Computed values

Formula  Symmetry  System  Functional  Remark  Result  experiment
BaHf2O6Sr  Fm-3m, cubic  -  DFT-r2SCAN  -  mean electron mass 0.48 electron masses  -
ordered NiGe0.5Si0.5  Pmn21, orthorhombic  under biaxial strain of +2% in the (001) plane  DFT-PBEsol  -  longest distance from Ge to its first shell of neighbours 2.804 Å; strain normal to the (001) plane -2.275 %  -
Ba4MgZnAs4  I222  -2.25% biaxial strain in the (001) plane, other dimensions held  DFT-PBE  -  energy relative to the unstrained cell 9.719 meV/atom; mean in-plane stress, positive in tension -2.249 GPa  -
C  -  sheet, +1.5% uniaxial strain along a shortest lattice vector  DFT (LDA)  -  lowest optical phonon at the zone centre (negative if imaginary) 894.9 cm⁻¹  -
Al4CuIr  I422, tetragonal  -  DFT-PBE  -  lowest optical phonon at the zone centre (negative if imaginary) 125.2 cm⁻¹  -
Li4P4SiSn  Amm2, orthorhombic  -  PBE+D3(BJ)  -  density of states within about 0.2 eV of the Fermi level 0.208 states/eV per atom  -
Li2PtF6 (lithium hexafluoroplatinate(IV))  P42/mnm, tetragonal  under biaxial strain of +2% in the (001) plane  DFT-PBEsol  without LO-TO splitting  top optical phonon 621 cm⁻¹  -
GeSeSn2Te2  P-3m1, trigonal  -  HSE03  -  calculated smallest direct gap 0.223 eV  -
CoFe3Ni4Pd4  Pmm2, orthorhombic  under biaxial strain of -0.8% in the (001) plane  DFT-PBEsol  -  net moment 1.19 μB per atom  -
Co3Ru  C2/m, monoclinic  -  DFT (LDA)  -  calculated band gap 0.00 eV  -
GeN4SiSn  Pm, monoclinic  -  HSE06@PBE  -  calculated smallest direct gap 3.008 eV  -
Mn3O6W  R3, rhombohedral  -  DFT-PBEsol  -  density 6.741 g/cm³; mean distance to the nearest neighbour 1.974 Å; lattice constant a 5.204 Å; lattice constant c 14.01 Å; mean distance from the W site to its 6 nearest neighbours 1.957 Å  a = 5.323, c = 14.059 Å (Ni3TeO6-type, 290 K, hexagonal setting, combined synchrotron X-ray and neutron powder Rietveld refinement)
ZrO2 (zirconium oxide)  C2/m, monoclinic  lattice parameters set to TiO2 values  SCAN  doubtful: a control may not isolate what it is meant to, or may not be quite as described  calculated smallest direct gap 4.493 eV  unstrained ZrO2 (monoclinic, P21/c): smallest direct gap = 5.3 eV (electron energy loss spectroscopy)
Hf3N4  I-43d  -  r2SCAN+D3(BJ)-ATM  -  energy of formation -1.69 eV per atom  -
ScTi2BiO6  R3  -  DFT-PBEsol  -  density 6.487 g/cm³; mean distance to the nearest neighbour 2.039 Å; lattice constant a 5.514 Å; lattice constant c 13.00 Å; mean distance from the Ti site to its 6 nearest neighbours 2.023 Å  -
α-quartz silicon dioxide  P3221, trigonal  +2% [0001] uniaxial strain  WC  -  volume 13.2 Å³ per atom  unstrained SiO2 (P3221): volume = 13.03 Å³/atom (diffraction)
HfN3TiV  I4mm, tetragonal  under biaxial strain of -0.5% in the (001) plane  DFT-PBEsol  -  lattice constant a 3.017 Å; lattice constant c 12.95 Å; density 9.001 g/cm³; mean distance to the nearest neighbour 2.055 Å; shortest distance from Ti to its first shell of neighbours 1.997 Å; longest distance from Ti to its first shell of neighbours 2.297 Å  -
Hg7MgS6Se2  P3m1, trigonal  -  DFT-r2SCAN  doubtful  energy of formation -0.38 eV per atom  -
AsNbPRb2  Immm, orthorhombic  lattice parameters set to Rb2VPAs values  DFT-PBEsol  -  density of states at the Fermi level 1.768 states/eV per atom  -
AlB2N3  Cm, monoclinic  -1% [001] uniaxial strain  PET-OMAD-S (machine-learned potential)  -  volume 8.6 Å³ per atom  -
CaMn2O12Si4  C2, monoclinic  -  DFT-PBEsol  -  volume 11.2 Å³ per atom  -
Al2BiO8Ta  P2, monoclinic  -  DFT-PBEsol  doubtful  hole mass (harmonic mean over directions) 2.413 m_e  -
ordered CuTe0.5Se0.5  P-6m2, hexagonal  -  DFT-PBEsol  -  energy of formation -0.02 eV per atom  -
CoRuTaTi  P4mm, tetragonal  under biaxial strain of +3% in the (110) plane  MACE-MPA-0 (machine-learned potential)  -  volume 14.8 Å³ per atom  -
Zn4ZrP2Bi2  P4/mmm  -  DFT-PBE  -  density of states within about 0.2 eV of the Fermi level 0.279 states/eV per atom  -
CoNiO6Ti2  R3, rhombohedral  +1.2% [0001] uniaxial strain  HSE03  not the ground state  largest spin moment on one atom 2.586 μB  -
Cd4S2SeTe  P3m1, trigonal  ordered P3m1 structure with 10% unlike-atom pairs  DFT-PBE  doubtful: it includes the strain energy of another functional's geometry  energy of formation -0.56 eV per atom  -
Cu2GeLi4Sb  P-4m2, tetragonal  ε_biax = +3.6% in the (100) plane, all other strains zero  DFT-PBEsol  -  density of states within about 0.2 eV of the Fermi level 0.215 states/eV per atom  -
BiSbO4  Cmmm  +1.6% biaxial strain in the (001) plane  DFT-PBEsol  -  static permittivity 23.5  unstrained BiSbO4 (C2/c): static permittivity = 20.1 (powder, dielectric measurement at 1 MHz)
BiSbNb2Cl16  C2  -  PBE+D3(BJ)  -  volume 28.7 Å³ per atom  -
HfN2W  P-6m2, hexagonal  at 2 gigapascals  DFT-PBEsol  -  volume 10.6 Å³ per atom  -
ordered Hf0.25Ti0.75O2  C2/m, monoclinic  -  GLLB-SC  doubtful  mean electron mass 1.24 electron masses  -